Simulation summary

According to HSE06@PBE, Ga2In2SSe3 (No. 156) (under biaxial strain of -1% in the (0001) plane) has a calculated bandgap energy of 1.53 eV.
According to GW (G₀W₀@PBE), Mg2N2Sr (No. 99) (uniaxially strained by -1.5% along [100], zero transverse strain) has a calculated bandgap energy of 1.96 eV.
At the HSE06@PBE level, CdO6SnZn4 (No. 146) shows a calculated bandgap energy of 2.50 eV.
According to r²SCAN+rVV10, InO3Sc (No. 161) has a calculated bandgap energy of 3.44 eV.
According to r²SCAN, MgCu2-type Zn2Zr (uniaxial strain ∥ [001]: -3%) has a calculated bandgap energy of 0.00 eV. Measurements on unstrained Zn2Zr (cubic Laves, MgCu2 type, Fd-3m) find a band gap of 0 eV (a metal, no gap).
According to HSE06@PBE, WMoTe4 (P-6m2) (at 3 GPa) has a calculated bandgap energy of 0.90 eV.
At the HSE06@PBE level, SnGeSi2O8 (C2) (+3% biaxial strain in the (001) plane) shows a calculated bandgap energy of 5.14 eV.
According to r²SCAN, B2 CuPd (Pm-3m) has a calculated bandgap energy of 0.00 eV. Measurements on CuPd (Pm-3m) find a band gap of 0 eV (metallic, no gap).
According to LAK, Ag5Sn2Zr (No. 25) has a calculated bandgap energy of 0.00 eV.
At the HSE06@PBE level, a sheet of Sn3GeO4 shows a calculated bandgap energy of 3.64 eV.
According to HSE06, AgCl4Cs2Li (No. 99) has a calculated bandgap energy of 4.16 eV.
At the r²SCAN level, HfTa2C2Si (P-3m1) (at 10 GPa) shows a calculated bandgap energy of 0.00 eV.
According to PBE, α-germanium monotelluride (under biaxial strain of +0.75% in the (0001) plane) has a calculated bandgap energy of 0.48 eV. Experiment gives unstrained GeTe (distorted rock salt, R3m) a band gap of 0.6 eV.
According to RPBE, rock-salt ZrN (Fm-3m) (+2% biaxial strain in the (001) plane) has a calculated bandgap energy of 0.00 eV. As measured, unstrained ZrN (Fm-3m) has a band gap of 0 eV (a metal, no gap).
At the WC level, cubic SrZrO3 (Pm-3m) shows a calculated bandgap energy of 3.32 eV.
At the r²SCAN+D3(BJ) level, WSTe (P-6m2) (remark: doubtful: the gap is so narrow that the bands may be crossed or inverted) shows a calculated bandgap energy of 0.09 eV.
According to HSE06@PBE, β-indium(III) iodide (under biaxial strain of -3% in the (001) plane) has a calculated bandgap energy of 2.96 eV. In the lab, InI3 (P21/c) shows an optical gap of 2.71 eV (from a Tauc plot for indirect transitions, at an unstated temperature, by diffuse reflectance, on a powder).
According to HSE06, Br2H4MnO2 (No. 12) (remark: not the ground state) has a calculated bandgap energy of 4.50 eV.
According to GW (G₀W₀@LDA), potassium iodide (No. 225) (uniaxial strain ∥ [110]: -1%) has a calculated bandgap energy of 6.03 eV. Measurements on unstrained KI (rocksalt, Fm-3m) find a band gap of 6.0 eV.
At the PBEsol level, ordered VS1.5Se0.5 (No. 156) shows a calculated bandgap energy of 0.00 eV.
At the r²SCAN level, GeO8SiSn2 (No. 44) (under biaxial strain of -1.2% in the (001) plane) shows a calculated bandgap energy of 2.10 eV.
According to PBEsol, Hg2Li4NiSn (No. 160) has a calculated bandgap energy of 0.00 eV.
According to PBE0@PBE, La2P2TeZn (No. 187) (under biaxial strain of -0.75% in the (0001) plane) has a calculated bandgap energy of 2.55 eV.
According to HSEsol, La2Y2Lu2O9 (P3m1) (-2.4% uniaxial strain along [0001]) has a calculated bandgap energy of 5.08 eV.
At the optB88-vdW level, ordered Sn0.5Si0.5O2 (No. 20) (remark: doubtful: it relaxed to a cell whose proportions differ from the given one's by over 8%) shows a calculated bandgap energy of 2.36 eV.
At the r²SCAN level, Al5GaP6 (No. 156) (at the lattice parameters of GaAl5As6) shows a calculated bandgap energy of 2.02 eV.
At the LAK level, LuO6Y3 (No. 146) shows a calculated bandgap energy of 5.13 eV.
According to PBEsol, ordered Hf0.25Zr0.75O2 (No. 38) has a calculated bandgap energy of 4.08 eV.
At the PBE level, AgLaNb2O7 (No. 119) (10 GPa) shows a calculated bandgap energy of 0.25 eV.
According to PBEsol, xenotime-type lanthanum orthophosphate has a calculated bandgap energy of 5.03 eV. As measured, LaPO4 (P21/c) has a band gap of 8.7 eV.
At the r²SCAN+SOC level, AgCuPdSn (R3m) shows a calculated bandgap energy of 0.00 eV.
At the PBEsol level, Ge6NbTa2 (No. 21) (under biaxial strain of +2% in the (010) plane) shows a calculated bandgap energy of 0.00 eV.